First-principles data

* rhombohedral ThCdNAs (R3̄m): DFT-HSE06 a-axis length 4.185 Å, lattice constant c 32.94 Å, crystal density 8.641 g cm⁻³, mean NN distance 2.445 Å, distance from thorium to the closest atom in its first coordination shell 2.279 Å, longest center-to-vertex distance in the Th coordination polyhedron 2.473 Å
* orthorhombic AgNCO (Cmcm): r²SCAN+D3(BJ) (remark: doubtful) a-axis length 3.679 Å; vs measured: a = 3.88, b = 10.752, c = 5.804 Å (crystal structure redetermination, on the paper's own axes)